Simulation summary

| compound | space group | case | theory | remark | vacuum work function [eV] | experiment |
|---|---|---|---|---|---|---|
| ZrGa2Al | I-4m2 | (100) surface, 3.9 Å film | PBEsol | - | 4.2 | - |
| 4H-Ag (11-20) | P63/mmc, no. 194 | 4.3 Å thick film | SCAN+rVV10 | - | 4.4 | Ag (phase not stated): work function 4.5 eV (W0 in W = W0 + alpha T, extrapolated to 0 K, thermionic emission) |
| Zr3Pd5 (1 1 0) | P4/mmm, no. 123 | 7.3 Å thick film | r2SCAN | - | 4.1 | - |
| TaW (1 0 0) | P-1, no. 2 | 10.5 Å thick film | r2SCAN | - | 3.9 | - |
| Co7Cu (1 0 0) | Imm2, no. 44 | 3.7 Å thick film | PBEsol | - | 4.5 | - |
| Nb3Ni2 (1 1 0) | I4/mmm, no. 139 | 9.0 Å thick film | OFR2 | - | 4.3 | - |
| TiTe2 | P63mc | sheet, 4 layers | HSE12s+SOC | doubtful: the result may have an error that comes from the set-up or the analysis | 4.8 | TiTe2 (1T-CdI2 type, P-3m1): work function 5.5 eV ((001) face, very-low-energy electron diffraction) |
| MoNi5 | P-62m | (10-10) surface, 7.5 Å film | HSE06 | - | 4.8 | - |